Calculated properties

compound, symmetry, measured, theory, volume per atom [A^3/atom]
LiMg2AlS4, I-4, -, r²SCAN, 21
BaAgCu3Se3, Cmcm, -, r²SCAN, 22
Ti(SeO3)2, P-3, Ti(SeO3)2 (P21/c): volume 13.75 Å³/atom (diffraction), r2SCAN+D4, 14
BeScI, P-3m1, -, r2SCAN+rVV10, 23
Pd5AgP, P4/mmm, -, r²SCAN, 15
Rb2LiAlF6, P4/mmm, -, r²SCAN, 13
YAsSe, P4/nmm, -, r²SCAN, 22
CsBi2ClF6, Cmcm, -, r2SCAN+rVV10, 18
PtBiH, P-6m2, -, r2SCAN+rVV10, 16
VO(OH)2, Pmc21, -, r2SCAN+rVV10, 8
Lu2GeC, P63/mmc, -, r2SCAN+rVV10, 19
HfOsBe2, P4/mmm, -, r²SCAN, 13
Ba2AsCl, R-3m, -, r2SCAN+rVV10, 36
Sr4Pt4GeP3, R3, -, r²SCAN, 22
Hg2BOF3, Cm, -, r2SCAN+rVV10, 15
CaCu3Zn2, Amm2, -, r²SCAN, 16
Rb2Sn2O3, Pm-3m, Rb2Sn2O3 (R-3m): volume 23.07 Å³/atom (diffraction), r2SCAN+rVV10, 23
CsYSe2, R-3m, -, r2SCAN+rVV10, 32
BaFe2Se4, I4/m, -, r²SCAN, 26
ScNi2B2C, I4/mmm, -, r²SCAN, 10
Li2MoO4, I-42m, "Li2MoO4 (R-3): volume 13.49 Å³/atom (150 K, diffraction)", r²SCAN, 13
chalcopyrite BeGeP2, -, -, r²SCAN, 17
double perovskite Ba2InSbO6, -, -, HSE, 14
Ni5PdGaTe2, I4mm, -, GGA-PBEsol, 15
LuTe2, P4/nmm, -, r2SCAN+rVV10, 28
AgBaO2, P4/mmm, -, r2SCAN+rVV10, 16
AgInTe2, I-42d, volume 33.02 Å³/atom (diffraction), r2SCAN+rVV10, 33
Sr2CuSbI2, R3m, -, r2SCAN+rVV10, 35
Sr3Hg8Tl3Te2, R-3m, -, r2SCAN+rVV10, 29
LiZrPt2, Fm-3m, -, r²SCAN, 16
HfZrS2, P63/mmc, -, r²SCAN, 18
LuZn, Pm-3m, volume 21.27 Å³/atom (diffraction), DFT-LDA, 19